First-principles data

According to MACE-MPA-0 (machine-learned potential), Au₂SrBa₄S₈ (#139) has a cell volume per atom of 27.7 A^3/atom. According to PET-MAD-S 1.6+D3(BJ) (machine-learned potential), mercury telluride (#216) (+2.4% equibiaxial strain in (001)) has a cell volume per atom of 35.2 A^3/atom. When unstrained HgTe (F-43m) is measured, the volume is 33.85 Å³/atom (diffraction). At the PET-MAD-S 1.6 (machine-learned potential) level, Ta₂Zr (#227) shows a cell volume per atom of 20.4 A^3/atom. At the r2SCAN meta-GGA level, ordered Cd₀.₂₅Hg₀.₅Zn₀.₂₅Te (#115) (+2% equibiaxial strain in (110)) shows a cell volume per atom of 34.0 A^3/atom. According to r2SCAN meta-GGA, Ga₃InN₃Sb (#156) has a cell volume per atom of 16.9 A^3/atom. According to N12, TlKS (#156) has a cell volume per atom of 32.4 A^3/atom. At the DFT (PBEsol) level, AuPd2In (P4/mmm) shows a cell volume per atom of 16.2 A^3/atom. According to HSE06 hybrid DFT, hexagonal tantalum diboride (under uniaxial strain of -1% in the [112̄0] direction) has a cell volume per atom of 9.0 A^3/atom. Experiment gives unstrained TaB2 (P6/mmm) a volume of 8.81 Å³/atom (diffraction). According to DFT-LDA, AlInBeSe₄ (#82) has a cell volume per atom of 23.0 A^3/atom. According to DFT (PBEsol), Mg2Zn3Te5 (R3m) has a cell volume per atom of 30.0 A^3/atom. At the r2SCAN+D3(BJ) level, WVNb₂ (#225) shows a cell volume per atom of 16.1 A^3/atom. According to r2SCAN+D3(BJ), Al2Se5 (C2/m) (-3% uniaxial strain along [010]) has a cell volume per atom of 24.5 A^3/atom. At the rMS-RPBEl level, L12 Pt3Sn (Pm-3m) (+1% biaxial strain in the (111) plane) shows a cell volume per atom of 16.2 A^3/atom. In the lab, unstrained Pt3Sn (Pm-3m) shows a volume of 16.00 Å³/atom (diffraction). At the revTPSS level, IrCdKH₆ (#216) shows a cell volume per atom of 10.5 A^3/atom. According to r2SCAN-L, CsGeTeS₂ (#1) has a cell volume per atom of 35.3 A^3/atom. At the r2SCAN+rVV10 level, CoTi₃ (#71) shows a cell volume per atom of 14.7 A^3/atom.